Simulation summary

Q: What does PBEsol give for Mg2Sb2S4BrCl in Cm?
A: The lowest q = 0 optical phonon frequency ν_opt (minus sign if imaginary) is 46.87 cm⁻¹, the orientationally averaged electronic relative permittivity ε_r,∞ is 7.254 and the direction-averaged n(0) is 2.693.

Q: What does r²SCAN give for AlB3N4 in P-43m (uniaxial [111] strain of +3%)?
A: The lowest q = 0 optical phonon frequency ν_opt (minus sign if imaginary) is 468.1 cm⁻¹, the lattice thermal conductivity at 300 K, averaged over x, y and z is 91.25 W m-1 K-1, the in-plane (⊥ c) lattice thermal conductivity at 300 K is 97.01 W m-1 K-1, the lattice thermal conductivity in the c direction at 300 K is 79.72 W m-1 K-1 and the lattice thermal conductivity (κ_xx + κ_yy + κ_zz)/3 at 300 K with one isotope per element is 95.30 W m-1 K-1.

Task: estimate the PET-OMAD-S (machine-learned potential) result for PbAg2MgS4 in P-42m.
Answer: lowest q = 0 optical phonon frequency ν_opt (minus sign if imaginary) 40.68 cm⁻¹

Q: What does MACE-MPA-0 (machine-learned potential) give for V2Sn in I4/mmm (at 9 GPa)?
A: The lowest q = 0 optical phonon frequency ν_opt (minus sign if imaginary) is 181.1 cm⁻¹.

Q: What does PBEsol give for AlReGe in P4/nmm?
A: The lowest q = 0 optical phonon frequency ν_opt (minus sign if imaginary) is 124.5 cm⁻¹.

Q: What does PBEsol give for diamond (C) (under biaxial strain of -3% in the (110) plane)?
A: The lowest q = 0 optical phonon frequency ν_opt (minus sign if imaginary) is 1330 cm⁻¹, the orientationally averaged electronic relative permittivity ε_r,∞ is 5.816 and the direction-averaged n(0) is 2.412.
As measured, unstrained C (Fd-3m) has an electronic permittivity of 5.7. As measured, unstrained C (diamond, Fd-3m) has a refractive index of 2.42 (at 514.5 nm).

Task: estimate the r²SCAN result for Hf2Si in I4/mcm (-1% uniaxial strain along [110]).
Answer: lowest q = 0 optical phonon frequency ν_opt (minus sign if imaginary) 108.2 cm⁻¹

Task: estimate the SevenNet-0 (machine-learned potential) result for Cu2IrMn in I4/mmm.
Answer: lowest q = 0 optical phonon frequency ν_opt (minus sign if imaginary) 106.9 cm⁻¹

Q: What does rev-vdW-DF2 give for SnAuSb2 in Cmmm?
A: The lowest q = 0 optical phonon frequency ν_opt (minus sign if imaginary) is 15.08 cm⁻¹.

Q: What does r²SCAN give for In3AsSb2 in Pmm2?
A: The lowest q = 0 optical phonon frequency ν_opt (minus sign if imaginary) is 34.37 cm⁻¹, the lattice thermal conductivity at 300 K, averaged over x, y and z is 10.25 W m-1 K-1 and the lattice thermal conductivity (κ_xx + κ_yy + κ_zz)/3 at 300 K with one isotope per element is 10.28 W m-1 K-1.

Q: What does r²SCAN give for SrPdH6 in R-3m?
A: The lowest q = 0 optical phonon frequency ν_opt (minus sign if imaginary) is 88.79 cm⁻¹, the orientationally averaged electronic relative permittivity ε_r,∞ is 4.812, the direction-averaged n(0) is 2.194 and the optical anisotropy Δn (n_e − n_o) is 0.049.

Q: What does PET-MAD-S 1.6 (machine-learned potential) give for Al5P2Sb3 in R3m?
A: The lowest q = 0 optical phonon frequency ν_opt (minus sign if imaginary) is 41.17 cm⁻¹, the lattice thermal conductivity at 300 K, averaged over x, y and z is 24.32 W m-1 K-1, the in-plane (⊥ c) lattice thermal conductivity at 300 K is 27.88 W m-1 K-1, the lattice thermal conductivity in the c direction at 300 K is 17.21 W m-1 K-1 and the lattice thermal conductivity (κ_xx + κ_yy + κ_zz)/3 at 300 K with one isotope per element is 24.64 W m-1 K-1.

Task: estimate the LDA result for ScZn2 in P6/mmm (-3% biaxial strain in the (0001) plane).
Answer: lowest q = 0 optical phonon frequency ν_opt (minus sign if imaginary) 109.3 cm⁻¹

Task: estimate the SevenNet-l3i5 (machine-learned potential) result for CuTiGe in P4/nmm.
Answer: lowest q = 0 optical phonon frequency ν_opt (minus sign if imaginary) 96.75 cm⁻¹

Q: What does LDA give for Si2CGe in Fmm2?
A: The lowest q = 0 optical phonon frequency ν_opt (minus sign if imaginary) is 156.3 cm⁻¹.

Task: estimate the PBEsol result for PdCuGa2 in Fm-3m.
Answer: lowest q = 0 optical phonon frequency ν_opt (minus sign if imaginary) 106.1 cm⁻¹

Q: What does r²SCAN give for Pd2SrSiP in I4mm?
A: The lowest q = 0 optical phonon frequency ν_opt (minus sign if imaginary) is 94.62 cm⁻¹.

Q: What does vdW-DF-cx give for Heusler Ru2VSi (at 10 GPa) (remark: not the ground state)?
A: The lowest q = 0 optical phonon frequency ν_opt (minus sign if imaginary) is 248.7 cm⁻¹.

Task: estimate the PET-MAD-S 1.6+D3(BJ) (machine-learned potential) result for Zn5MgS3Se3 in P3m1.
Answer: lowest q = 0 optical phonon frequency ν_opt (minus sign if imaginary) 32.66 cm⁻¹

Q: What does PBEsol give for SnCa2O4 in Pbam?
A: The lowest q = 0 optical phonon frequency ν_opt (minus sign if imaginary) is 103.9 cm⁻¹, the orientationally averaged electronic relative permittivity ε_r,∞ is 4.012 and the direction-averaged n(0) is 2.003.

Task: estimate the r²SCAN result for Li3MoO3F3 in R3 (+1% biaxial strain in the (0001) plane).
Answer: lowest q = 0 optical phonon frequency ν_opt (minus sign if imaginary) 158.7 cm⁻¹, orientationally averaged electronic relative permittivity ε_r,∞ 2.824, direction-averaged n(0) 1.681 and optical anisotropy Δn (n_e − n_o) -0.133

Q: What does r²SCAN give for TaRb2SCl5 in I4mm?
A: The lowest q = 0 optical phonon frequency ν_opt (minus sign if imaginary) is 17.85 cm⁻¹, the orientationally averaged electronic relative permittivity ε_r,∞ is 3.094, the direction-averaged n(0) is 1.759 and the optical anisotropy Δn (n_e − n_o) is 0.065.

Q: What does PET-OMAD-S (machine-learned potential) give for ScY2CdN in P4/mmm?
A: The lowest q = 0 optical phonon frequency ν_opt (minus sign if imaginary) is 104.0 cm⁻¹.

Task: estimate the r²SCAN result for Tl2BaS2Se2 in Cccm.
Answer: lowest q = 0 optical phonon frequency ν_opt (minus sign if imaginary) 28.85 cm⁻¹, orientationally averaged electronic relative permittivity ε_r,∞ 6.631 and direction-averaged n(0) 2.575